First-principles data

Al3Ba2 [P-1, triclinic], tin at the aluminum position (site 1 of 2), substitution level 1/18 by r²SCAN+SOC -> density of states N(E) averaged over approximately E_F ± 0.4 eV 0.547 states/eV per atom
tetragonal scheelite BiVO4 [I41/a], Mn substituting for V, 1 in 4 by HSE06 -> calculated widest band gap in the vicinity of the Fermi level 2.592 eV, calculated energy gap between occupied and unoccupied states 2.592 eV, M_tot per cell 2 Bohr magnetons, maximum local spin moment 1.819 Bohr magnetons
Ru2LaSrGe2 [P4mm, tetragonal], zinc at the germanium position (site 1 of 2), substitution level 1/8 by HSE06 -> substitution energy 1.51 eV
AgAu2Pd9 [P4/mmm, tetragonal], neutral gold vacancy, 24-atom supercell, elemental reference states by PET-OMat-S (machine-learned potential) -> E_form 1.52 eV
1T-VS2 [P-3m1], Fe substituting for V, 11.1% Fe by r²SCAN+D3(BJ) (remark: doubtful) -> density of states N(E) averaged over approximately E_F ± 0.4 eV 0.325 states/eV per atom, spin polarisation in the vicinity of the Fermi level 71.46 %, M_tot per cell 6.002 Bohr magnetons, maximum local spin moment 1.418 Bohr magnetons
Fe4Y3B4C3 [I4/mmm, tetragonal] by mBEEF (remark: doubtful: it includes the strain energy of another functional's geometry) -> E_f -0.38 eV atom⁻¹
Al3Zr12Mg [P4/mmm, tetragonal], tin at the aluminum position (site 1 of 2), substitution level 1/6 by r²SCAN+rVV10 -> substitution energy -0.40 eV
ReTl2Cl6 [Fm-3m, cubic], (1 1 1) surface plane, 16.9-Å-thick slab by PBEsol (remark: not the ground state) -> valence band maximum below the vacuum level 5.55 eV
Zn4Ag3Rh [P4/mmm, tetragonal], (1 1 0) surface plane, 4.3-Å-thick slab by r²SCAN+D3(BJ)-ATM -> calculated E_g 0.00 eV
ZnHgMgSe3 [P3m1, trigonal], neutral mercury antisite on the selenium site (next to 1 Mg and 3 Zn), 24-atom supercell, elemental reference states by HSE06 (remark: doubtful: it includes the strain energy of another functional's geometry) -> E_form 3.85 eV
CuNi2Co2, (10-10) thin film, film thickness ~8 Å, plane indexed on the ordered lattice, Pt replacing the outermost Ni atoms by HSE06 -> calculated E_g 0.00 eV
SnPbCa2O6 [P2_1/c, monoclinic], (0 1 0) surface plane, 5.8-Å-thick slab by r²SCAN+rVV10 -> specific surface energy 1.36 J/m²
RuLaGe [P4/nmm, tetragonal], (1 0 0) surface plane, 8.6-Å-thick slab by HISS -> WF 3.33 eV
RuCo3 [P-6m2], (11-20) surface, 5.1 Å film by PBEsol -> specific surface energy 3.06 J/m²
ScLa3O6 [Amm2, orthorhombic], neutral lanthanum vacancy (site 2 of 2), 30-atom supercell, elemental reference states by MACE-MPA-0 (machine-learned potential) -> E_form 10.39 eV
Ag5MgSr [I-4m2, tetragonal], (1 0 0) surface plane, 10.8-Å-thick slab by HSE06 (remark: doubtful: it includes the strain energy of another functional's geometry) -> specific surface energy 0.81 J/m²
ZrB12 [Fm-3m, cubic], (0 0 1) surface plane, 11.0-Å-thick slab by r²SCAN+SOC -> calculated E_g 0.00 eV [expt.: bulk ZrB12 (Fm-3m): band gap = 0 eV (a metal, no gap)]
In3Ga3P2SbAs3 [P1] by PBEsol -> excess enthalpy over a mechanical mixture of C222 In3Ga3P2Sb4 and C222 In3Ga3P2As4 7.519 meV per atom
NbTa2HfC4 [R3m, rhombohedral], lead at the hafnium position, substitution level 1/4 by r²SCAN-L -> density of states N(E) averaged over approximately E_F ± 0.4 eV 0.328 states/eV per atom
Pb7Se6Te [R-3m, rhombohedral], neutral selenium vacancy (site 2 of 3), 42-atom supercell, elemental reference states by vdW-DF3-opt1 (remark: doubtful: it includes the strain energy of another functional's geometry) -> E_form 2.40 eV
Al2Sc3YN6 [Cm, monoclinic] by MACE-MPA-0 (machine-learned potential) -> isotropic aggregate V_S 4.352 km s⁻¹, Debye temperature Θ_D from the average sound velocity 646.0 K
TiHf3S8 [R-3m, rhombohedral], atomically thin sheet, layer count 3 by r²SCAN+SOC -> valence band maximum below the vacuum level 6.44 eV
Al2AuZr [Cmcm, orthorhombic] by PET-OMat-S (machine-learned potential) -> bulk modulus 118 GPa
SnInMg14 [P4/mmm, tetragonal], cadmium at the magnesium position (site 2 of 5), substitution level 1/28 by LDA (remark: doubtful: it includes the strain energy of another functional's geometry) -> substitution energy -0.34 eV